First-principles data

When CuInSSe (Pmm2) (-1.5% uniaxial strain along [100]) is calculated with PBEsol, the lowest optical phonon at the zone centre (negative if imaginary) is 53.19 cm⁻¹. We ran LDA on InGa2AsSb2 (Cm) and found that its energy of formation is -0.15 eV/atom. We ran SevenNet-l3i5 (machine-learned potential) on MgZnGe2O6 (R3) (at 6 GPa) and found that its volume is 9.9 Å³/atom. When SrZnO2 (P4/mmm) is calculated with MACE-MPA-0 (machine-learned potential), the volume is 14.2 Å³/atom. Experiment gives SrZnO2 (Pnma) a volume of 13.90 Å³/atom (diffraction). When Sr₂TiSnO₆ (P4/m, no. 83) (-1.5% biaxial strain in the (110) plane) is calculated with rev-vdW-DF2, the hole mass (harmonic mean over directions) is 1.134 m_e. We ran r2SCAN on FeGa (Pm3̄m, no. 221) (remark: doubtful) and found that its volume is 12.7 Å³/atom. When FeGa (R-3m) is measured, the volume is 13.33 Å³/atom (diffraction). We ran HSE06 on Ti₃VO₈ (P2/m, no. 10) and found that its net moment is 0.08 μB/atom. We ran r2SCAN on Y₂Al₃BN₆ (Cm, no. 8) (at 3 GPa) (remark: doubtful) and found that its mean electron mass is 0.51 m_e. We ran r2SCAN on HfZr3N4 (P-6m2) and found that its density is 8.844 g/cm³, its mean distance to the nearest neighbour is 2.280 Å, its lattice constant a is 3.173 Å and its lattice constant c is 21.89 Å. We ran PBEsol on TiTaO₄ (Cmmm, no. 65) and found that its density is 7.311 g/cm³, its mean distance to the nearest neighbour is 1.996 Å, its lattice constant a is 6.614 Å, its lattice constant b is 6.744 Å, its lattice constant c is 2.982 Å and its mean distance from the Ta site to its 6 nearest neighbours is 2.011 Å. When a sheet of In₄Se₃S (+2% biaxial strain in its plane) is calculated with PBE, the energy relative to the unstrained cell is 5.347 meV/atom and the mean in-plane stress, positive in tension is 1.188 N/m. When antiperovskite Sr₃PbO is calculated with PBE+D3(BJ), the longitudinal speed of sound in a polycrystal is 3.968 km/s, the transverse speed of sound in a polycrystal is 2.506 km/s and the elastic Debye temperature is 270.8 K. We ran PBE on TiNiCuAl (P4mm, no. 99) (-1.2% biaxial strain in the (001) plane) and found that its lattice constant a is 2.844 Å, its lattice constant c is 6.587 Å, its density is 6.144 g/cm³, its mean distance to the nearest neighbour is 2.539 Å, its shortest distance from Al to its first shell of neighbours is 2.484 Å and its longest distance from Al to its first shell of neighbours is 2.565 Å. We ran PBEsol on WMo₂N₃ (P6̄m2, no. 187) and found that its volume is 10.0 Å³/atom. We ran r2SCAN on Ru₃Cu₄Al₃ (Pm, no. 6) (at 10 GPa) and found that its volume is 12.2 Å³/atom. When Ru₉Pt (P6̄m2, no. 187) (-1% biaxial strain in the (10-10) plane) is calculated with PET-MAD-S 1.6 (machine-learned potential), the volume is 13.5 Å³/atom. We ran PBE on NaCl-type NaH and found that its energy of formation is -0.19 eV/atom. As measured, it has a formation enthalpy of -56 kJ/mol, or -0.29 eV/atom (298 K, calorimetry). When B₆N₅Sb (R32, no. 155) is calculated with rev-vdW-DF2, the theoretical band gap is 0.72 eV. We ran r2SCAN on Ba₂LuVO₆ (Fm3̄m, no. 225) and found that its largest spin moment on one atom is 0.000 μB. When RbSnBr2I (P4/mmm) is calculated with PBE, the theoretical smallest direct gap is 0.360 eV. We ran PBEsol on Lu₂Si₂O₇ (Fd3̄m, no. 227) and found that its bulk modulus is 244 GPa. We ran MACE-MPA-0 (machine-learned potential) on Sn₃S₂Se (Immm, no. 71) and found that its volume is 26.0 Å³/atom. We ran PBE on a sheet of WMoTe₄ and found that its ionization energy is 4.78 eV. When YRh3C (Pm-3m) (-1.5% uniaxial strain along [111]) is calculated with LDA, the theoretical band gap is 0.00 eV. When ZrNb3C2N2 (Pm) (on the lattice of TaNb3C2N2) is calculated with LAK, the density of states within about 0.2 eV of the Fermi level is 0.488 states/eV per atom. When AuAg (Pm-3m) is calculated with PBE (remark: doubtful), the mean Fermi velocity is 11.33 10⁵ m/s and the energy relative to the CuPt type structure is 31.17 meV/atom. We ran LDA on ZrGeO₄ (I4₁/a, no. 88) and found that its mean electron mass is 0.83 m_e. We ran MACE-MPA-0 (machine-learned potential) on Pb2TiSnO6 (P4mm) and found that its lowest optical phonon at the zone centre (negative if imaginary) is -92.98 cm⁻¹. We ran rigid-ion Morse (force field) on SnSiO₄ (Cc, no. 9) (+2.4% uniaxial strain along [010], other dimensions held) (remark: doubtful: it relaxed to a cell whose proportions differ from the given one's by over 8%) and found that its energy relative to the unstrained cell is 2.433 meV/atom and its uniaxial stress, positive in tension is 1.941 GPa. We ran r2SCAN on Pt₃NiGeSi₃ (Pm, no. 6) (+0.8% biaxial strain in the (001) plane) and found that its density of states within about 0.2 eV of the Fermi level is 0.269 states/eV per atom. When Sc₂O₂Se (I4/mmm, no. 139) is calculated with PBE, the density is 4.426 g/cm³, the mean distance to the nearest neighbour is 2.299 Å, the lattice constant a is 3.634 Å, the lattice constant c is 11.41 Å and the mean distance from the Sc site to its 4 nearest neighbours is 2.085 Å. We ran PBE on Ca₄CI₄ (I4/mmm, no. 139) (at 4.5 GPa) and found that its volume is 27.1 Å³/atom.